Calculated properties

r2SCAN+rVV10 run on KInC4 in P6/mmm finished: cell volume per atom = 18.2 Å³ per atom
r2SCAN+rVV10 run on Ba2TiO4 in Cmcm finished: cell volume per atom = 15.2 Å³ per atom; vs experiment: Ba2TiO4 (P21/c): volume = 17.61 Å³/atom (diffraction)
r2SCAN run on BaLaIn2 in Imm2 finished: cell volume per atom = 33.5 Å³ per atom
r2SCAN+rVV10 run on Au2RbP in P-3m1, trigonal finished: cell volume per atom = 29.5 Å³ per atom
r2SCAN+rVV10 run on TiK2S3 in Imm2, orthorhombic finished: cell volume per atom = 24.9 Å³ per atom
r2SCAN run on RhLi2Si2 in I4/mmm, tetragonal finished: cell volume per atom = 13.6 Å³ per atom
r2SCAN+D4 run on CuSe2Cl in P2_1/c, monoclinic finished: cell volume per atom = 23.6 Å³ per atom
r2SCAN+rVV10 run on CaZnSi2 in Cmcm finished: cell volume per atom = 18.7 Å³ per atom
HSE06 run on Cu3LiNa2Se3 in Imm2, orthorhombic finished: cell volume per atom = 18.3 Å³ per atom
HSE06+D3 run on antimony trioxide in Cmc2_1, orthorhombic finished: cell volume per atom = 16.6 Å³ per atom; vs experiment: Sb2O3 (Fd-3m): volume = 17.10 Å³/atom (diffraction)
r2SCAN+rVV10 run on Rb2TeS4 in C2/m, monoclinic finished: cell volume per atom = 28.8 Å³ per atom
r2SCAN run on CaMoAs2 in P63/mmc finished: cell volume per atom = 20.2 Å³ per atom
r2SCAN run on AlBePd2 in P4/mmm, tetragonal finished: cell volume per atom = 12.7 Å³ per atom
PBEsol run on Fe2YB2 in I4/mmm, tetragonal finished: cell volume per atom = 11.8 Å³ per atom
r2SCAN+rVV10 run on LaLiS2 in R-3m, rhombohedral finished: cell volume per atom = 22.9 Å³ per atom
optB86b-vdW run on cinnabar-type mercury selenide in P3_221, trigonal finished: cell volume per atom = 26.4 Å³ per atom; vs experiment: HgSe (F-43m): volume = 27.98 Å³/atom (diffraction)
vdW-DF3-opt2 run on ZrIBr in Pnma, orthorhombic finished: cell volume per atom = 28.4 Å³ per atom
r2SCAN run on CdNbO3 in I4122 finished: cell volume per atom = 15.2 Å³ per atom
r2SCAN run on AuRa in P6_3/mmc, hexagonal finished: cell volume per atom = 40.0 Å³ per atom
r2SCAN run on Li2NaGe in Fm-3m, cubic finished: cell volume per atom = 17.6 Å³ per atom
r2SCAN run on cesium strontium bromide in Pnma, orthorhombic finished: cell volume per atom = 41.1 Å³ per atom
r2SCAN run on BaPbSn4 in P6/mmm finished: cell volume per atom = 31.1 Å³ per atom
r2SCAN run on lithium tetrafluoroborate in I-4, tetragonal finished: cell volume per atom = 14.7 Å³ per atom; vs experiment: LiBF4 (P3121): volume = 12.67 Å³/atom (200 K, diffraction)
r2SCAN run on Re2YSiC in Cmcm, orthorhombic finished: cell volume per atom = 15.5 Å³ per atom